Simulation summary

With PBEsol+DMFT, we obtain for intermetallic Ti6MoCo5(001) [#71] (slab thickness = 12.6 Å) a calculated band gap of 0.00 eV.
With HSE12s+SOC, we obtain for the (100) surface plane of barium magnesium fluoride Ba2MgF6 [#139] (slab thickness = 8.0 Å) a calculated band gap of 8.09 eV.
Calculations on HfS3 [P21/m] with TASK yield a calculated band gap of 1.93 eV. As measured, it has a band gap of 2.45 eV (monoclinic P2_1/m, single crystal, UV-VIS absorption).
With r²SCAN+SOC, we obtain for intermetallic Au8ZnAl2 [#2] a calculated band gap of 0.00 eV.